BaMn₃As₃ (space group P6₃/m) was studied in GGA-PBEsol, where its E_form equals -0.54 eV/atom. Within HSE, Zr₃NbTa₂Au₄ (space group Amm2) is found to have an E_form of -0.31 eV/atom. Within r²SCAN, Ba₂Sr₂Ir₂O₉ (space group P3̄m1) is found to have an E_form of -2.05 eV/atom. Within PBEsol+D3(BJ), Hg₃STe₂ (space group C2) (remark: doubtful: it includes the strain energy of another functional's geometry) is found to have an E_form of -0.02 eV/atom. Within GGA-PBEsol, Cs₃RbTeSSe₄ (space group Cm) is found to have an E_form of -0.82 eV/atom. Cu2HgGeSe2Te2 (space group Fmm2) was studied in LDA (remark: doubtful: it includes the strain energy of another functional's geometry), where its E_form equals -0.05 eV/atom. In the lab, Hf2Rh (Fd-3m) shows a formation enthalpy of -201 kJ/mol (give or take 0.016). Within vdW-DF3-opt2, Hf2Rh (space group Fd-3m) (remark: doubtful: it includes the strain energy of another functional's geometry) is found to have an E_form of -0.60 eV/atom. Within PET-OMat-S (machine-learned potential), FeIr₃Zn₂ (space group Cmmm) is found to have an E_form of -0.11 eV/atom.